First-principles data

Within HSE, BeCu$_2$SiSe$_2$S$_2$ (Amm2, no. 38) (m/n superlattice, m = 1, n = 1) (remark: doubtful: the cells may differ in a second way, such as a distortion that only some of them made, so their differences needn't come from the stated change) is found to have a computed band gap of 0.70 eV. YAgTe$_2$ (P-3m1, no. 164) was studied in DFT-LDA, where its computed band gap equals 0.48 eV. HfZrAl (C2/m, no. 12) (m/n superlattice, m = 2, n = 2) was studied in GGA-PBEsol, where its computed band gap equals 0.00 eV. Within HISS, LaYCd$_6$ (P4/nmm, no. 129) (m/n superlattice, m = 2, n = 2) is found to have a computed band gap of 0.00 eV. Ti$_2$Ta$_2$Ru$_2$Co$_3$Ni$_3$ (R3m, no. 160) (m/n superlattice, m = 1, n = 1) was studied in HSE, where its computed band gap equals 0.00 eV. Within HSE, CoPt3 (Pm-3m) is found to have a computed band gap of 0.00 eV. ordered Mo$_{0.5}$W$_{0.5}$ (P4/nmm, no. 129) (m/n superlattice, m = 4, n = 4) was studied in OFR2, where its computed band gap equals 0.00 eV. Within HSE, post-perovskite MgGeO$_3$ (Cmcm, no. 63) is found to have a computed band gap of 4.81 eV. Experiment gives MgGeO3 (Pbca) an optical gap of 5.68 eV (polycrystal, 295 K, diffuse reflectance).